As measured, MgAg (Pm-3m) has a density of 6.033 g/cm³ (beta', single crystal, 300 K) and a = 3.32 Å (B2). Calculations on CsCl-type MgAg with PBEsol yield a density of 6.207 g cm⁻³, a mean nearest-neighbour distance of 2.843 Å, a unit cell dimension a of 3.282 Å and a mean bond length between the Ag site and its 8 nearest neighbours of 2.843 Å.

Experiment gives CrSi2 (C40, P6222) a density of 4910 kg/m³, or 4.91 g/cm³. Calculations on CrSi2 in Fm-3m with PBEsol yield a density of 4.099 g cm⁻³, a mean nearest-neighbour distance of 2.423 Å, a unit cell dimension a of 5.596 Å and a shortest Cr nearest-neighbor distance of 2.423 Å.

Calculations on Ge3C in P-4m2 with PBEsol yield a density of 5.672 g cm⁻³, a mean nearest-neighbour distance of 2.159 Å, a unit cell dimension a of 3.590 Å, a unit-cell parameter c of 5.221 Å and a mean bond length between the C site and its 4 nearest neighbours of 2.091 Å.

Calculations on TaHf5 in P-62m with r2SCAN yield a density of 13.80 g cm⁻³, a mean nearest-neighbour distance of 3.064 Å, a unit cell dimension a of 5.459 Å, a unit-cell parameter c of 5.004 Å and a mean bond length between the Ta site and its 12 nearest neighbours of 3.103 Å.

Measurements on CdO (Fm-3m) find a density of 8.15 g/cm³ (293 K, crystalline). Calculations on zincblende CdO with PBE yield a density of 6.229 g cm⁻³, a mean nearest-neighbour distance of 2.232 Å, a unit cell dimension a of 5.154 Å and a shortest Cd nearest-neighbor distance of 2.232 Å.

Calculations on Ga2InN3 in I4/mmm with PBE yield a density of 7.483 g cm⁻³, a mean nearest-neighbour distance of 2.102 Å, a unit cell dimension a of 3.151 Å, a unit-cell parameter c of 13.24 Å and a mean bond length between the Ga site and its 6 nearest neighbours of 2.205 Å.

When LaCuO2 (R-3m) is measured, a = 3.833, c = 17.092 Å (delafossite). With PBE, we obtain for delafossite LaCuO2 in R-3m a density of 5.269 g cm⁻³, a mean nearest-neighbour distance of 1.987 Å, a unit cell dimension a of 3.864 Å, a unit-cell parameter c of 17.14 Å and a mean bond length between the Cu site and its 2 nearest neighbours of 1.831 Å.

With PBEsol, we obtain for PbMgSSe in Pmm2 a density of 5.704 g cm⁻³, a mean nearest-neighbour distance of 2.664 Å, a unit cell dimension a of 4.144 Å, a b-axis lattice constant of 5.613 Å, a unit-cell parameter c of 4.288 Å and a mean bond length between the Mg site and its 4 nearest neighbours of 2.668 Å.

With PBEsol, we obtain for Al4PAs3 in Pc a density of 3.389 g cm⁻³, a mean nearest-neighbour distance of 2.414 Å, a unit cell dimension a of 6.891 Å, a b-axis lattice constant of 7.960 Å, a unit-cell parameter c of 6.890 Å and a β angle of the conventional unit cell of 109.4 °.

With PBEsol, we obtain for GaAl2Sb3 in Cm a density of 4.653 g cm⁻³, a mean nearest-neighbour distance of 2.657 Å, a unit cell dimension a of 7.532 Å, a b-axis lattice constant of 13.05 Å, a unit-cell parameter c of 7.533 Å and a β angle of the conventional unit cell of 109.4 °.

Calculations on InGaS2 in I4/mcm (starting from the P4/ncc structure) with rev-vdW-DF2 yield a density of 4.474 g cm⁻³, a mean nearest-neighbour distance of 2.469 Å, a unit cell dimension a of 7.870 Å, a unit-cell parameter c of 5.961 Å and a shortest Ga nearest-neighbor distance of 2.304 Å.

With r2SCAN, we obtain for HfSnO4 in P21212 a density of 8.321 g cm⁻³, a mean nearest-neighbour distance of 2.030 Å, a unit cell dimension a of 4.845 Å, a b-axis lattice constant of 5.199 Å, a unit-cell parameter c of 5.724 Å and a mean bond length between the Sn site and its 7 nearest neighbours of 2.251 Å.

In the lab, SbO2 (phase not stated) shows a density of 6.64 g/cm³ (artificial, from specific gravity). Calculations on SbO2 in I41/amd with PBEsol yield a density of 5.483 g cm⁻³, a mean nearest-neighbour distance of 2.139 Å, a unit cell dimension a of 4.119 Å, a unit-cell parameter c of 10.98 Å and a shortest Sb nearest-neighbor distance of 2.139 Å.

In experiments on Al3Mn (phase not stated), the density is 3.896 g/cm³ (X-ray). With PBEsol, we obtain for Al3Mn in Pm-3m a density of 4.061 g cm⁻³, a mean nearest-neighbour distance of 2.698 Å, a unit cell dimension a of 3.816 Å and a mean bond length between the Al site and its 12 nearest neighbours of 2.698 Å.

Calculations on In4P2AsSb in R3m with PBE yield a density of 5.033 g cm⁻³, a mean nearest-neighbour distance of 2.633 Å, a unit cell dimension a of 4.369 Å, a unit-cell parameter c of 42.99 Å and a mean bond length between the In site and its 4 nearest neighbours of 2.682 Å.

With PBE, we obtain for K2La2Sn3O10 in I4/mmm a density of 5.631 g cm⁻³, a mean nearest-neighbour distance of 2.168 Å, a unit cell dimension a of 4.066 Å, a unit-cell parameter c of 31.12 Å and a mean radius of the first coordination shell around the tin site of 2.014 Å.

As measured, unstrained Cu2O (Pn-3m) has a density of 6 g/cm³ (293 to 298 K). Calculations on cuprite Cu2O (biaxial ε_∥ = +0.8%, (110) plane) with PBE yield a density of 5.930 g cm⁻³, a mean nearest-neighbour distance of 1.867 Å, a shortest Cu–X distance (X in the first shell) of 1.866 Å, a longest Cu–X distance (X = first-shell neighbor) of 1.868 Å and a lattice strain perpendicular to the (110) planes of -1.397 %.

Calculations on Ru5Pt3Ni2 in P2/m with LDA yield a density of 15.29 g cm⁻³, a mean nearest-neighbour distance of 2.536 Å, a unit cell dimension a of 6.469 Å, a b-axis lattice constant of 2.647 Å, a unit-cell parameter c of 7.981 Å and a β angle of the conventional unit cell of 106.2 °.

Calculations on Zn2SSe in R3m with PBEsol yield a density of 4.827 g cm⁻³, a mean nearest-neighbour distance of 2.350 Å, a unit cell dimension a of 3.888 Å, a unit-cell parameter c of 19.07 Å and a shortest Zn nearest-neighbor distance of 2.317 Å.

Calculations on In3Li5O4 in Pm with PBEsol yield a density of 4.285 g cm⁻³, a mean nearest-neighbour distance of 1.910 Å, a unit cell dimension a of 5.052 Å, a b-axis lattice constant of 6.134 Å, a unit-cell parameter c of 6.042 Å and a β angle of the conventional unit cell of 113.5 °.

Calculations on LiCuZr4S8 in F-43m with PBE yield a density of 3.957 g cm⁻³, a mean nearest-neighbour distance of 2.412 Å, a unit cell dimension a of 10.51 Å and a mean bond length between the Zr site and its 6 nearest neighbours of 2.589 Å.

As measured, MoSSe (P3m1) has a = 3.25 Å (film, 1 layer, 13 K, STM height profile). With PBE+D3(BJ), we obtain for MoSSe in P3m1 a density of 6.210 g cm⁻³, a mean nearest-neighbour distance of 2.454 Å, a unit cell dimension a of 3.211 Å, a unit-cell parameter c of 24.79 Å and a mean bond length between the Mo site and its 6 nearest neighbours of 2.464 Å.

With PBEsol, we obtain for In2Cu in Fm-3m ([001] axis strained uniaxially by +0.8%) a density of 7.901 g cm⁻³, a mean nearest-neighbour distance of 2.715 Å, a shortest In–X distance (X in the first shell) of 2.715 Å, a longest In–X distance (X = first-shell neighbor) of 2.715 Å and a mean ε_trans of -0.188 %.

With r2SCAN, we obtain for Pb2ZrTiO6 in I4mm a density of 7.950 g cm⁻³, a mean nearest-neighbour distance of 2.054 Å, a unit cell dimension a of 5.693 Å, a unit-cell parameter c of 8.371 Å and a shortest Pb nearest-neighbor distance of 2.546 Å.